Computed values

At the r2SCAN+rVV10 level, hexagonal NiAgO2 (space group P6_3/mmc) shows a calculated bandgap energy of 0.00 eV.
According to HSE06, a sheet of GeI2 (on the lattice of SnI2) has a calculated bandgap energy of 2.50 eV.
According to HSE06@PBE, ordered GeS0.25Se0.75 (space group Pm) (-2.4% biaxial strain in the (001) plane, other dimensions held) has a calculated bandgap energy of 0.77 eV. In experiments on GeS0.25Se0.75 (alloy, Pnma), the band gap is 1.27 eV (nanostructure, diffuse reflectance).
According to rSCAN, ZrW2S6 (space group P3m1) (-1.5% biaxial strain in the (0001) plane) has a calculated bandgap energy of 0.00 eV.
According to rev-vdW-DF2, BaSrRu2O6 (space group Imm2) (at 10 GPa) has a calculated bandgap energy of 0.00 eV.
According to PBEsol0, SnRb4O4 (space group P-1) (+2% uniaxial strain along [100]) has a calculated bandgap energy of 4.30 eV.
According to HSE06@PBE, Ta2O5 (space group Cmmm) has a calculated bandgap energy of 3.98 eV. Experimentally, Ta2O5 (phase not stated) has a band gap of 4.0 eV (n-type).
According to PBEsol, GaB4P4As (space group R3m) has a calculated bandgap energy of 0.00 eV.
According to HSE06@PBE, ordered Mg0.4Cd0.4Hg0.2Te (space group P3m1) has a calculated bandgap energy of 0.96 eV.
At the PBE level, Co2LiO3 (space group C2/c) shows a calculated bandgap energy of 0.00 eV.
According to PBE, V2LiO4 (space group P2_1/m) (-1.5% uniaxial strain along [001]) has a calculated bandgap energy of 0.00 eV.
At the PBEsol level, Ni3Fe (space group P4/mmm) shows a calculated bandgap energy of 0.00 eV.